Calculated properties

Task: estimate the PBE0@PBE result for a two-dimensional structure of ordered In0.5Ga0.5Se.
Answer: theoretical band gap 2.9 eV

Task: estimate the revTPSS result for NaLaSn2O6 (No. 225) (at 12 GPa) (remark: doubtful: it includes the strain energy of another functional's geometry).
Answer: enthalpy relative to the P4/mmm structure 73.65 meV/atom

Task: estimate the PBE+D3(BJ) result for WS3 (P4/mbm).
Answer: volume 34 Å³/atom

Task: estimate the PBEsol result for Fe2CoNiB4 (Pm).
Answer: density of states within about 0.2 eV of the Fermi level 0.496 states/eV per atom, spin polarisation near the Fermi level -55.32 % and largest spin moment on one atom 0.675 μB

Q: What does rev-vdW-DF2 give for ZrSn2Se6 (C2/m)?
A: The mean distance from the Zr site to its 6 nearest neighbours is 2.717 Å.

Q: What does PBEsol give for ordered Ta0.75Nb0.25Co2 (No. 160) (spins ferromagnetic)?
A: The density of states within about 0.4 eV of the Fermi level is 1.427 states/eV per atom, the spin polarisation near the Fermi level is -6.28 % and the largest spin moment on one atom is 0.223 μB.

Q: What does LDA give for CuAu-ordered GaAs0.5Sb0.5 (No. 115)?
A: The volume is 25 Å³/atom.

Q: What does PBE give for Ba2PbO4 (barium orthoplumbate) (No. 139) (on the lattice of Ba2SnO4)?
A: The mean electronic relative permittivity is 5.076 and the long-wavelength refractive index (mean over directions) is 2.253.

Q: What does HSE06@PBE give for ordered In0.5Al0.5Sb (No. 160) (-0.75% biaxial strain in the (0001) plane)?
A: The theoretical band gap is 1.1 eV.

Q: What does SevenNet-0+D3(BJ) (machine-learned potential) give for gamma-trigermanium tetranitride (No. 227)?
A: The volume is 10 Å³/atom.

Task: estimate the PBE result for GeSnSeTe (No. 160).
Answer: volume 28 Å³/atom

Q: What does PBE give for ordered Zr0.5Ti0.5N (No. 166) (+0.8% biaxial strain in the (0001) plane)?
A: The lattice constant a is 3.162 Å, the lattice constant c is 30.46 Å, the density is 6.314 g/cm³, the mean distance to the nearest neighbour is 2.211 Å, the shortest distance from Zr to its first shell of neighbours is 2.269 Å and the longest distance from Zr to its first shell of neighbours is 2.275 Å.

Q: What does MACE-MPA-0 (machine-learned potential) give for GaB3N2As2 (No. 25) (remark: doubtful: it includes the strain energy of another functional's geometry)?
A: The formation energy is 0.2 eV/atom.

Task: estimate the MACE-MPA-0 (machine-learned potential) result for Co3Ni3Cd2C2 (No. 47).
Answer: formation energy 0.1 eV/atom

Q: What does LDA give for ordered Mg0.6Zn0.4O (No. 166) (at 4 GPa)?
A: The volume is 9 Å³/atom.

Task: estimate the PBE+D3(BJ) result for Hg3S2Se (No. 5) (+2% biaxial strain in the (001) plane).
Answer: longest distance from S to its first shell of neighbours 2.414 Å and strain normal to the (001) plane -1.332 %

Task: estimate the RPBE+D3 result for ordered Sn0.5Si0.5C (No. 156) (-1.5% biaxial strain in the (0001) plane).
Answer: volume 13 Å³/atom

Q: What does PBEsol give for Ru3Co (No. 44) (-1.5% uniaxial strain along [010])?
A: The volume is 12 Å³/atom.

Task: estimate the PBE result for a sheet of Ti3SnSe8.
Answer: work function 5.3 eV

Q: What does PBEsol give for TiNiSi4 (No. 22)?
A: The volume is 13 Å³/atom.

Task: estimate the revTPSS result for Mg3Zn2S3Se2 (No. 160).
Answer: mean electron effective mass 0.18 m_e

Q: What does SevenNet-l3i5 (machine-learned potential) give for magnetite (triiron tetraoxide) (No. 227) (+1% uniaxial strain along [001])?
A: The volume is 11 Å³/atom.
In the lab, unstrained Fe3O4 (Fd-3m) shows a volume of 10.57 Å³/atom (diffraction).

Q: What does PBE give for HfVC (No. 156)?
A: The volume is 14 Å³/atom.

Q: What does r²SCAN give for C40 tungsten silicide (+2% biaxial strain in the (11-20) plane, other dimensions held)?
A: The energy relative to the unstrained cell is 18.84 meV/atom and the mean in-plane stress, positive in tension is 10.80 GPa.

Q: What does vdW-DF-cx give for Na2KS3 (No. 38) (+0.75% uniaxial strain along [100])?
A: The hole mass (harmonic mean over directions) is 1.406 m_e.

Q: What does PBE+D3(BJ) give for WSeS (P-3m1) (-1.2% uniaxial strain along [1-100])?
A: The hole mass (harmonic mean over directions) is 0.729 m_e, the energy relative to the unstrained cell is 1.926 meV/atom and the uniaxial stress, positive in tension is -2.706 GPa.

Q: What does PBE give for ordered SnS0.25Se0.75 (No. 6) (remark: doubtful: it includes the strain energy of another functional's geometry)?
A: The formation energy is -0.4 eV/atom.

Task: estimate the r²SCAN result for Cu2AlGaO4 (No. 44) (-1% biaxial strain in the (001) plane).
Answer: energy relative to the unstrained cell 3.314 meV/atom and mean in-plane stress, positive in tension -4.812 GPa

Task: estimate the PBEsol result for Hf2TiVO8 (No. 3) (+2.4% uniaxial strain along [010]).
Answer: net magnetic moment 0.1 μB/atom

Q: What does r²SCAN give for Na2Zn2CSe (P4mm) (+3% uniaxial strain along [110])?
A: The mean electron effective mass is 0.15 m_e.

Task: estimate the PBEsol result for willemite-II trisilicon tetranitride (-4.5% biaxial strain in the (110) plane, other dimensions held).
Answer: energy relative to the unstrained cell 84.72 meV/atom and mean in-plane stress, positive in tension -33.88 GPa

Task: estimate the PBE+D3(BJ) result for CdMgZn2Te4 (No. 25) (+1.5% uniaxial strain along [010]).
Answer: energy relative to the unstrained cell 1.011 meV/atom and uniaxial stress, positive in tension 0.641 GPa